wurtzite BeO (P63mc) | a search for surface states (r²SCAN) (remark: may differ on a face or cut of like energy) | theoretical extent of unoccupied surface states into the band gap 1.85 eV | theoretical extension of filled surface states into the gap from the valence band edge 0.23 eV | theoretical energy range of the band gap covered by surface states 2.09 eV
CoCd$_{7}$Cu$_{16}$O$_{32}$ (C2) | r²SCAN+U (remark: the magnetic order is undecided) | largest local moment 2.70 μB | μ_0M_s 0.06 T | min(E$_{non}$-FM) − E$_{FM}$ 0.0 meV per magnetic atom
Ti53AlC27N27 (P1) | r²SCAN | ΔH$_{f}$ -1.48 eV/atom
HgNO$_{3}$ (mercurous nitrate) (P2$_{1}$) | HSE | theoretical minimum direct energy gap 4.31 eV | theoretical E$_{g}$ (with SOC) 4.30 eV
Sr3Ag2 (R-3) | r²SCAN | bulk modulus 23 GPa
SnPd$_{3}$Ba (I4mm) | r²SCAN+rVV10 | magnetization M 0.00 μB/atom
Ti$_{4}$Sb$_{3}$ (321) surface (I-43d) | r²SCAN | E$_{surf}$ 1.24 J m⁻²
RhAg$_{8}$La$_{7}$O$_{16}$ (R-3m) | B3LYP | crystallographic density D$_{x}$ 5.95 g/cc | formation energy with respect to competing phases 60 meV/atom
Nd$_{2}$O$_{4}$ (C2/m) | the study of doping limits (r²SCAN, against HSE06's band edges) | p-type doping limit relative to the valence band maximum 0.40 eV
double perovskite OsNiLa$_{2}$O$_{6}$ | r²SCAN | crystallographic density D$_{x}$ 8.36 g/cc | formation energy with respect to competing phases 48 meV/atom | cohesive energy per atom 6.22 eV/atom
CdLuCsTe$_{3}$ (010) surface (Cmcm) | r²SCAN+rVV10 | IP 2.72 eV
Mg$_{2}$Sc$_{2}$Y (021) surface (Cmcm) | GGA-PBEsol | work function 3.29 eV
HfCaLi$_{2}$F$_{8}$ (I-4) | r²SCAN | shear modulus G 33 GPa | tensile modulus 87 GPa
ReCrSrO$_{6}$ (0001) surface (P312) | the study of adsorption in HSE06+D4 (starting from r²SCAN's structures) | CO adsorption energy (HSE06+D4) -0.42 eV
GaV$_{2}$N MAX phase (10-10) surface | PET-MAD | MLIP molecular adsorption energy of H$_{2}$ (MLIP-relaxed structures) -0.19 eV
GaCr$_{2}$ (I4/mmm) | r²SCAN | V/N 13.6 A^3/atom
α-V2O5 (Pmmn) | r²SCAN+U | crystallographic density D$_{x}$ 3.38 g/cc | formation energy with respect to competing phases 11 meV/atom [expt.: density 3.35 g/cm³ (orthorhombic, theoretical density)]
RhNi$_{2}$Hf (P4/mmm), $\mathrm{V_{Hf}}^{0}$ | r²SCAN | vacancy-induced Δμ$_{tot}$ 2.79 μB
W$_{8}$Al$_{7}$MnO$_{32}$ (Cm) | r²SCAN+U | magnetization M 0.00 μB/atom
PbMg8Hg3Se12 (P1) | HSEsol | theoretical E$_{g}$ (with SOC) 1.49 eV | crystallographic density D$_{x}$ 4.94 g/cc | formation energy with respect to competing phases 60 meV/atom
FeNaAs$_{2}$O$_{7}$ (P2$_{1}$/c) | HSE | theoretical minimum direct energy gap 4.17 eV | crystallographic density D$_{x}$ 3.94 g/cc | formation energy with respect to competing phases -11 meV/atom
Ag2MgGeO4 (I-4), neutral O vacancy | r²SCAN | vacancy-induced Δμ$_{tot}$ 0.00 μB
YLa$_{3}$O$_{6}$ (21-34) surface (R-3) | r²SCAN+rVV10 | χ (semilocal DFT) 0.53 eV | E$_{vac}$ − E$_{VBM}$ (semilocal DFT) 4.78 eV
MnHfSi$_{2}$ (Pbam) | r²SCAN | V/N 14.4 A^3/atom
AgHg2GaS4 (I-42m), (101) surface | r²SCAN+rVV10 | E$_{surf}$ 0.42 J m⁻²
La2MgZrO6 (P21/c) | HSE | ΔH$_{f}$ -3.44 eV/atom
CuPt-ordered Ga$_{0.5}$Al$_{0.5}$As (01-18) surface | r²SCAN | E$_{surf}$ 0.79 J m⁻²
HfGeAs (P4/nmm) | r²SCAN | crystallographic density D$_{x}$ 9.78 g/cc | formation energy with respect to competing phases 54 meV/atom | cohesive energy per atom 5.08 eV/atom | total density of states (TDOS) at E$_{F}$ 0.31 per eV per atom
WO$_{3}$ (tungsten(VI) oxide) (P4/nmm) | r²SCAN+rVV10 | crystal elongation from the Wulff construction 1 | Wulff shape flatness 1.771 | Wulff area fraction of the main facet family 68 % | average surface energy γ$_{avg}$ of the Wulff particle 0.65 J m⁻² | formation energy E$_{f}$ of 5 nm NPs -2.237 eV/atom | Wadell sphericity of the Wulff polyhedron 0.87
Ti2Cu (I4/mmm), (105) surface | r²SCAN | E$_{surf}$ 2.19 J m⁻²
alpha-niobium dioxide | r²SCAN | bulk modulus 237 GPa [expt.: bulk modulus 236 GPa (distorted rutile (alpha), single crystal, ultrasonic measurements)]
Ca3Si8P14 (P21/c) | r²SCAN | crystallographic density D$_{x}$ 2.51 g/cc | formation energy with respect to competing phases -10 meV/atom | cohesive energy per atom 4.13 eV/atom